Computed values

zinc diphosphide (ZnP<sub>2</sub>) in Pna2<sub>1</sub>, substitutional Sb on the P site (site 1 of 2), 1 in 16; DSH; calculated largest eigenvalue gap in the neighborhood of the Fermi level 1.720 eV; calculated gap between the highest occupied and lowest unoccupied levels 1.720 eV [lab value: undoped ZnP2 (P41212): band gap = 2.18 eV (single crystal, 293 K)]
La2ScIr4Sb3 in C222, Ag substituting for Ir (site 1 of 3), 1 in 12; DFT (PBEsol); substitution energy 0.60 eV
Mg5AgIn4 in P4/mmm; PET-OMat-S (machine-learned potential); volume per atom 22.5 Å3/atom
TaCu<sub>2</sub>Al in P4mm, (110) surface, 9.9 Å film; r2SCAN+SOC; γ<sub>surf</sub> 2.09 J m⁻²
Sc2ZrN2 in R-3m, (11-20) surface, 8.0 Å film; hybrid DFT (HSE06); calculated band gap 0.00 eV
Li2In2SiS6 in Cc, neutral Li-on-Si antisite, 44-atom cell; DD-RSH-CAM (remark: doubtful); calculated largest eigenvalue gap in the neighborhood of the Fermi level 2.002 eV [lab value: undoped Li2In2SiS6 (Cc): band gap = 3.61 eV]
L10 AuCu in P4/mmm, Ag substituting for Au, 25% Ag; OFR2; electronic DOS in a window of about ±0.4 eV centered on the Fermi energy 0.304 states/eV per atom
La<sub>2</sub>AsBi in R-3m, (10-10) surface, 7.7 Å film; DFT (r2SCAN); γ<sub>surf</sub> 1.13 J m⁻²